Simulation summary

At the MACE-MPA-0 (machine-learned potential) level, Mg3Sb2 [P-3m1] (-1% uniaxial strain along [11-20]) shows an average volume per atom of 27 A^3/atom. When unstrained Mg3Sb2 (P-3m1) is measured, the volume is 26.18 Å³/atom (diffraction). According to DFT (PBEsol), cubic perovskite CdCsF3 [No. 221] (+2% isotropic strain within the (001) plane) has an elastic strain energy of 4.975 meV/atom and a ⟨σ∥⟩ (tension positive) of 2.190 GPa.